| Crystal | Symmetry | Case | lab value | Functional | Remark | Result |
|---|---|---|---|---|---|---|
| IrCo3Si4 | R3 | Co_Ir⁰, 32-atom cell, from the pure elements | - | MACE-MPA-0+D3(BJ) (machine-learned potential) | - | energy of formation 0.0 eV |
| Al6P3SbAs2 | C2 | - | - | DFT (PBE) | doubtful | mean electronic dielectric constant ε∞ 9.348 |
| BiSbSe3 | R3m | two-dimensional crystal, 2 layers | - | PBE+D3(BJ) | doubtful | ionization potential 5.4 eV |
| zinc-blende HgSe | F-43m | - | bulk modulus = 51.66 GPa (ultrasonic elastic constants) | PET-MAD-S 1.6 (machine-learned potential) | - | bulk modulus K 46 GPa |
| HfMoN2 | P-6m2 | - | - | r2SCAN meta-GGA | - | electronic density of states near the Fermi level (within about 0.4 eV) 0.500 states/eV per atom |
| Laves phase Mg2Cu3Si | - | - | - | PET-MAD-S 1.6 (machine-learned potential) | - | ΔHf -0.2 eV/atom |
| GeSiCSn | R3m | neutral Ge interstitial, 28-atom cell, from the pure elements | - | DFT (PBEsol) | - | energy of formation 3.7 eV |
| beta-GaS | P63/mmc | - | band gap = 2.5 eV | vdW-DF2 | - | theoretical band gap Eg 0.7 eV |
| PdNiGeSi | Pmn2_1 | (010) surface plane, 5.5 Å film | - | PET-OMat-S (machine-learned potential) | - | surface formation energy 1.2 J/m² |
| GeSb2Se2Te2 | R3m | neutral Se-on-Sb antisite (next to 3 Sb and 3 Se), 28-atom cell, from the pure elements | - | DFT-LDA | doubtful: it includes the strain energy of another functional's geometry | energy of formation 0.3 eV |
| GeSnO4 | Cmmm | (010) surface, 9.8 Å film | - | HSE06@PBE | - | theoretical band gap Eg 2.4 eV |
| ZrTaIr2Si2 | Pmn2_1 | - | - | MACE-MPA-0 (machine-learned potential) | - | ΔHf -1.0 eV/atom |